Simulation summary

The (100) surface plane of Ni$_{5}$O$_{12}$As$_{2}$ [C2/m] was studied in DFT (r2SCAN), where its surface energy equals 0.93 J/m2.
V$_{3}$O$_{5}$ [P$\bar{1}$] was studied in r²SCAN+U, where its largest atomic moment equals 1.53 μB and its magnetisation equals 0.71 T. Experiment gives V3O5 (P2/c) an ordered moment of 0.67 μB (for V, 1.5 K, neutron powder diffraction).
Within DFT (r2SCAN), Pt$_{3}$Co$_{3}$Ti$_{2}$ [Pmmm] is found to have a bulk modulus of 215 GPa.
Within r²SCANh, Ag3NiF6 [P21/c] is found to have an energy of formation of -1.64 eV/atom.
NbHf$_{4}$ScSi$_{4}$ [Pm] was studied in DFT (r2SCAN), where its energy of formation equals -0.81 eV/atom.
Within DFT (r2SCAN), Rb$_{2}$P$_{2}$S$_{6}$ [Immm] is found to have a net moment of 0.00 μB/atom.
The (10$\bar{1}$2) surface plane of MnCd$_{2}$Te$_{3}$ [P3m1] was studied in DFT (r2SCAN), where its surface energy equals 0.36 J/m2.
KGeON [Pca2$_{1}$] was studied in DD-RSH-CAM with spin-orbit coupling, where its calculated band gap equals 6.02 eV.